First-principles data

zincblende beryllium telluride, -1% uniaxial strain along [111] by CHGNet 0.3.0 (machine-learned potential) → E_strained − E_unstrained 0.622 meV per atom, uniaxial stress (+ tensile, − compressive) -0.723 GPa
ZnO (F-43m), +1.2% uniaxial strain along [110] by GW (G₀W₀@PBE) → computed smallest direct gap 1.783 eV [expt.: unstrained ZnO (zinc blende, F-43m): band gap 3.27 eV]
WMoSi (F-43m) by r²SCAN → density of states within about 0.2 eV of the Fermi energy 0.607 states/eV per atom, mean Fermi velocity ⟨vF⟩ 5.805 10⁵ m/s
YIn2Cu3O6 (C2/m) by PET-OMAD-S (machine-learned potential) → aggregate shear-wave velocity VS 2.297 km s⁻¹, Debye characteristic temperature from elastic data 319.7 K
AlTiCN (R3m) by revTPSS (remark: doubtful: it includes the strain energy of another functional's geometry) → formation energy -0.9 eV/atom
fcc aluminum, +1% biaxial strain in the (110) plane by MEAM (force field) → V/N 17 Å^3/atom [expt.: unstrained Al (Fm-3m): volume 16.60 Å³/atom (diffraction)]
D022 NbAl3 (I4/mmm), -2% uniaxial strain along [110] by PBEsol → density of states within about 0.2 eV of the Fermi energy 0.131 states/eV per atom, free-carrier plasma energy averaged over all directions 1.710 eV, directionally averaged resistivity–mean free path product 68.28 10⁻¹⁶ Ω m², E_strained − E_unstrained 6.469 meV per atom, uniaxial stress (+ tensile, − compressive) -6.804 GPa
L12 NbRh3 by r²SCAN → density of states within about 0.2 eV of the Fermi energy 0.517 states/eV per atom, mean Fermi velocity ⟨vF⟩ 5.657 10⁵ m/s
zinc silicon nitride (ZnSiN2) (R3m), +3% biaxial strain in the (11-20) plane by PBE → V/N 11 Å^3/atom
FeAg (P4/mmm) by PBEsol → density of states within about 0.4 eV of the Fermi energy 0.910 states/eV per atom, electron spin polarization in an energy window around EF -66.89 %, largest atomic spin magnetic moment 2.799 Bohr magnetons
B2 MgAg by PET-OMAD-S (machine-learned potential) → V/N 18 Å^3/atom [expt.: volume 17.64 Å³/atom (diffraction)]
TiWC (P3m1) by PBEsol (remark: doubtful) → phonon-limited in-plane resistivity ρab at 300 K 75.60 μΩ cm, ρc (phonon-limited, 300 K) 53.95 μΩ cm, λep 0.189, electron mean free path at 300 K 6.647 nm
wurtzite BP (P63mc), +2.4% biaxial strain in the (11-20) plane by SCAN → harmonic mean of the directional hole effective masses 0.355 m₀, E_strained − E_unstrained 17.38 meV per atom, average in-plane normal stress (+ tensile, − compressive) 10.40 GPa
Zn2SeTe (P-4m2), -3.6% biaxial strain in the (001) plane by PBEsol → lattice parameter along the a axis 3.996 angstrom, lattice constant c 6.078 angstrom, D_calc 5.771 g/cm^3, mean distance to the closest neighbouring atom 2.478 angstrom, min. Se–1NN distance 2.444 angstrom, largest Se–ligand distance in the first coordination shell 2.444 angstrom
ordered Si0.5Ge0.5 (P-3m1), +2% biaxial strain in the (0001) plane by HSE06 → computed bandgap energy 0.4 eV [expt.: Si0.5Ge0.5 (alloy, amorphous): optical gap 1.45 eV (film, hydrogenated a-Si,Ge:H, about 50 at.% Ge, glow discharge, Tauc plot)]
B2 lithium iodide by GW (G₀W₀@PBE) → computed bandgap energy 3.4 eV [expt.: LiI (Fm-3m): band gap 5.9 eV]